Calculated properties

Ag5CuSb2 (space group Pmm2); PET-MAD-S 1.6 (machine-learned potential) (remark: without LO-TO splitting); highest-frequency Γ mode without LO–TO splitting: 145 cm^-1
Ca3PF3 (space group Pm-3m); PBE (remark: without LO-TO splitting); highest-frequency Γ mode without LO–TO splitting: 390 cm^-1
TiWRh4 (space group F-43m); PET-OMat-S (machine-learned potential) (remark: without LO-TO splitting); highest-frequency Γ mode without LO–TO splitting: 365 cm^-1
RuCoNiSi6 (space group P3m1); SevenNet-l3i5 (machine-learned potential) (remark: without LO-TO splitting); highest-frequency Γ mode without LO–TO splitting: 406 cm^-1
beta-tungsten disilicide, +1.6% isotropic strain within the (0001) plane; SevenNet-l3i5 (machine-learned potential) (remark: without LO-TO splitting); highest-frequency Γ mode without LO–TO splitting: 352 cm^-1 [observed: WSi2 (I4/mmm): highest zone-centre phonon 450 cm⁻¹ (film, Raman scattering)]
Ag3Zn (space group Pm-3m); PBEsol (remark: without LO-TO splitting); highest-frequency Γ mode without LO–TO splitting: 179 cm^-1
ordered HfSi1.5Ge2.5 (space group R3m); PET-MAD-S 1.6 (machine-learned potential) (remark: without LO-TO splitting); highest-frequency Γ mode without LO–TO splitting: 394 cm^-1
ZrTa2W2Cr (space group C2/m); PBEsol (remark: without LO-TO splitting); highest-frequency Γ mode without LO–TO splitting: 373 cm^-1
InCu7O4 (space group C2/m), +0.75% isotropic strain within the (001) plane; PBEsol (remark: without LO-TO splitting); highest-frequency Γ mode without LO–TO splitting: 651 cm^-1
InAlPCl (space group R3m); vdW-DF-cx (remark: without LO-TO splitting); highest-frequency Γ mode without LO–TO splitting: 375 cm^-1
Zr3N4 (space group I-43d); LDA (remark: without LO-TO splitting); highest-frequency Γ mode without LO–TO splitting: 781 cm^-1
ordered GaAs0.25Sb0.75 (space group Amm2); PET-OMAD-S (machine-learned potential) (remark: without LO-TO splitting); highest-frequency Γ mode without LO–TO splitting: 229 cm^-1
A-lanthanum(III) oxide; revPBE (remark: without LO-TO splitting); highest-frequency Γ mode without LO–TO splitting: 419 cm^-1 [observed: highest zone-centre phonon 408 cm⁻¹ (single crystal, Raman spectroscopy)]
PdAuSn8 (space group C222); MACE-MPA-0 (machine-learned potential) (remark: without LO-TO splitting); highest-frequency Γ mode without LO–TO splitting: 138 cm^-1
RuFeTe4 (space group P2/m), ε_[010] = +2%, uniaxial; LDA (remark: without LO-TO splitting); highest-frequency Γ mode without LO–TO splitting: 280 cm^-1
Zr2Ga (space group I4/mcm), in the Zr2Ni lattice; PBEsol (remark: without LO-TO splitting); highest-frequency Γ mode without LO–TO splitting: 290 cm^-1
MnFeCo2 (space group Cmm2); PET-OMat-S (machine-learned potential) (remark: without LO-TO splitting); highest-frequency Γ mode without LO–TO splitting: 292 cm^-1
YTaO4 (space group P-4m2); MACE-MPA-0+D3(BJ) (machine-learned potential) (remark: without LO-TO splitting); highest-frequency Γ mode without LO–TO splitting: 672 cm^-1 [observed: YTaO4 (M fergusonite (monoclinic)): highest zone-centre phonon 825 cm⁻¹ (Raman-active modes only, Raman spectroscopy)]
rock salt vanadium monocarbide (space group Fm-3m); r2SCAN (remark: without LO-TO splitting); highest-frequency Γ mode without LO–TO splitting: 535 cm^-1
ordered Sn0.5Ge0.5O2 (space group Cmmm), ε_[010] = -0.75%, uniaxial; PET-MAD-S 1.6 (machine-learned potential) (remark: without LO-TO splitting); highest-frequency Γ mode without LO–TO splitting: 813 cm^-1
CuAl2Se4 (space group Fd-3m); PBEsol (remark: without LO-TO splitting); highest-frequency Γ mode without LO–TO splitting: 307 cm^-1
TaNb3As2P2 (space group Cm); PET-OMat-S (machine-learned potential) (remark: without LO-TO splitting); highest-frequency Γ mode without LO–TO splitting: 388 cm^-1
ordered Ge0.9Si0.1 (space group I-4m2), sheared by +2.25% between the [100] and [001] axes; PBEsol (remark: without LO-TO splitting); highest-frequency Γ mode without LO–TO splitting: 387 cm^-1
HfZrO4 (space group P-4m2), -1% uniaxial strain along [001]; PET-OMAD-S (machine-learned potential) (remark: without LO-TO splitting); highest-frequency Γ mode without LO–TO splitting: 649 cm^-1
Ga4PN3 (space group P-43m); r2SCAN (remark: without LO-TO splitting); highest-frequency Γ mode without LO–TO splitting: 566 cm^-1
WTa3Si2Ge2 (space group Pm); SevenNet-0 (machine-learned potential) (remark: doubtful: it relaxed to a cell whose proportions differ from the given one's by over 8%; without LO-TO splitting); highest-frequency Γ mode without LO–TO splitting: 391 cm^-1
galena (lead sulphide), -1.5% isotropic strain within the (001) plane; PBE (remark: doubtful; without LO-TO splitting); highest-frequency Γ mode without LO–TO splitting: 82 cm^-1 [observed: unstrained PbS (Fm-3m): highest zone-centre phonon 65 cm⁻¹ (at 300 K)]
hexagonal gallium(III) nitride, -1% isotropic strain within the (0001) plane; r2SCAN (remark: without LO-TO splitting); highest-frequency Γ mode without LO–TO splitting: 706 cm^-1 [observed: unstrained GaN (P63mc): highest zone-centre phonon 692 cm⁻¹ (300 K, inelastic x-ray scattering)]
CdHgPCl (space group Pmm2), -1.2% isotropic strain within the (010) plane; PBE+D3(BJ) (remark: without LO-TO splitting); highest-frequency Γ mode without LO–TO splitting: 372 cm^-1
CdMnSe2 (space group P3m1); PBEsol (remark: not the ground state; without LO-TO splitting); highest-frequency Γ mode without LO–TO splitting: 213 cm^-1
Ga2S2Te (space group I41md); PBEsol (remark: without LO-TO splitting); highest-frequency Γ mode without LO–TO splitting: 377 cm^-1
vanadium mononitride (space group P63/mmc), -1% isotropic strain within the (0001) plane; GFN1-xTB (tight binding) (remark: without LO-TO splitting); highest-frequency Γ mode without LO–TO splitting: 462 cm^-1